Calculated properties

crystal & symmetry & case & theory & remark & result & expt. \\
\hline
B₅PAs₃Sb & R3m & - & GGA-PBEsol & without LO-TO splitting & maximum zone-center phonon frequency (no LO-TO splitting) 761 cm^-1 & - \\
FeCo4Pt & - & (10-10) film, about 10 Å thick, with Pd for the outermost Co & HSE & - & E_vac − EF 4.36 eV & - \\
AuAl & P-6m2 & Ge substituting for Al, 1 in 12 & N12 & - & electronic density of states near the Fermi level (within about 0.4 eV) 0.283 states/eV per atom & - \\
Cd₄TeS₂Se & Cm & - & r2SCANh & - & calculated energy band gap 1.38 eV & - \\
VCr2Mn & F-43m & (110) surface, 10.0 Å film & rMS-RPBEl & doubtful: the run may have ended in a false, metastable or unconverged electronic or spin state & magnetization M 0.89 μB/atom & - \\
SrMnF₅ & C2/c & - & GGA-PBEsol & not the ground state & largest on-site spin moment 3.308 μB & - \\
Sc2S3 & Fddd & (001) surface, 21.8 Å film & HSE & - & calculated Eg^dir 2.213 eV & bulk Sc2S3 (Fddd): band gap = 2.8 eV \\
IrCo₄Al₅ & P4/mmm & - & PET-OMat-S (machine-learned potential) & - & formation enthalpy -0.67 eV atom⁻¹ & - \\
RhNi₂Te₆ & P3̄1m & (112̄0) slab, film 13.4 angstroms in thickness & r²SCAN & - & mean distance to the closest neighbouring atom 2.532 Å; separation of the film's two opposite outermost atomic planes 12.15 Å; separation of the closest pair of atoms 2.488 Å & - \\
mercuric telluride (HgTe) & F4̄3m & Cl at the Te position, on 1 of 16 sublattice sites & r²SCAN & doubtful & ΔE_sub -0.17 eV & - \\
cerium monoantimonide (CeSb) & Fm3̄m & (110) slab, film 11.1 angstroms in thickness & GGA-PBEsol & - & mean distance to the closest neighbouring atom 3.095 Å; separation of the film's two opposite outermost atomic planes 8.942 Å; separation of the closest pair of atoms 3.040 Å & - \\
Ti2MnIn & P4/mmm & (110) surface, 8.5 Å film & r2SCAN-L & - & E_vac − EF 4.41 eV & - \\
WSSe & Pm & sheet, 2 layers & HSE06+D3(BJ) & - & effective mass of electrons 0.37 m_0 & - \\
GeSSe & P2₁/c & - & HSE06+D3 & - & mean layer spacing 6.382 Å & - \\
Mg2SiO4 & P-3m1 & - & HSE & - & GH 70.40 GPa; Young's modulus E in the Hill approximation 177.4 GPa; stiffness matrix element C11 180.7 GPa; stiffness matrix element C12 83.63 GPa; stiffness matrix element C13 64.49 GPa; stiffness matrix element C33 359.0 GPa & Mg2SiO4 (Pnma): Young's modulus = 198 GPa (296 K, from the bulk modulus and Poisson's ratio measured by Chung); Mg2SiO4 (forsterite, Pnma): shear modulus = 81 GPa \\
Co₃Ga₂Al₂ & R3̄m & - & HISS & - & electronic density of states near the Fermi level (within about 0.2 eV) 0.475 states/eV per atom & - \\
SrMnSn & P4/nmm & - & r2SCANh & - & calculated largest eigenvalue gap in the neighborhood of the Fermi level 0.448 eV; calculated E_LUMO − E_HOMO 0.448 eV; largest on-site spin moment 4.492 μB & - \\
Pb₄S₂SeTe & P1̄ & - & HSE & - & calculated largest eigenvalue gap in the neighborhood of the Fermi level 0.911 eV; calculated E_LUMO − E_HOMO 0.911 eV & - \\
YAu₄ & C2/m & (110) slab, film 10.6 angstroms in thickness & r2SCAN+SOC & - & E_vac − EF 4.75 eV & - \\
Hg₃STe₂ & Cmc2₁ & (010) slab, film 11.5 angstroms in thickness & LDA & - & E_vac − E_VBM 5.33 eV & - \\
Pd2Si & P31m & Cd substituting for Pd (11-fold site), 1 in 18 & r²SCAN & - & electronic density of states near the Fermi level (within about 0.4 eV) 0.157 states/eV per atom & - \\
SrAl₃Si & I4mm & Ge at the Si position, on 1 of 5 sublattice sites & MS-PBEl & - & electronic density of states near the Fermi level (within about 0.4 eV) 0.372 states/eV per atom & - \\
Sc₄Rh₇Ge₆ & Im3̄m & Mg at the Sc position, on 1 of 8 sublattice sites & GGA-PBEsol & - & ΔE_sub 1.49 eV & - \\
Ag3Cl4F2 & Imm2 & - & LDA & doubtful: it includes the strain energy of another functional's geometry & formation enthalpy -0.69 eV atom⁻¹ & - \\
ScZn₂ & P6₃/mmc & - & r²SCAN & - & lattice parameter along the a axis 5.218 Å; lattice constant c 8.409 Å; density 5.887 g/cc; mean distance to the closest neighbouring atom 2.708 Å; separation of the closest pair of atoms 2.544 Å & a = 5.251, c = 8.477 Å (single crystal, single-crystal diffraction) \\
YRh₃P & I4mm & (100) slab, film 3.9 angstroms in thickness & r2SCAN+SOC & - & E_vac − EF 4.13 eV & - \\
YPd₂Zn₄ & P4₂/mnm & (100) slab, film 7.3 angstroms in thickness & HSE & doubtful & electronic density of states near the Fermi level (within about 0.2 eV) 0.471 states/eV per atom & - \\
Rb2AcOsO6 & Fm-3m & Sr substituting for Rb, 1 in 8 & GGA-PBEsol & - & electronic density of states near the Fermi level (within about 0.4 eV) 0.512 states/eV per atom & - \\
pyrochlore lanthanum stannate & - & Re at the Sn position, on 1 of 8 sublattice sites & DD-r2SCANH & doubtful: the result may have an error that comes from the set-up or the analysis & largest on-site spin moment 1.873 μB & - \\
BaSrHfZrO₆ & F4̄3m & - & GGA-PBEsol & - & maximum phonon frequency at Γ (simulation cell) 835.6 cm^-1 & - \\
Pd₄Cu₃Ga₂ & - & (101̄0) thin film, roughly 7 angstroms thick, using the ordered phase's crystallographic axes, outermost copper atoms replaced by zinc & HISS & - & E_vac − EF 4.48 eV & - \\
In₄P₃Sb & P1 & Ge at the Sb position (site 1 of 2), on 1 of 4 sublattice sites & r²SCAN & - & lattice parameter along the a axis 4.208 Å; b-axis length 7.428 Å; lattice constant c 14.70 Å; doped-site bond distance d_avg, averaged over the 4 nearest neighbours 2.592 Å; per-atom volume change ΔV/V0 -1.551 % & - \\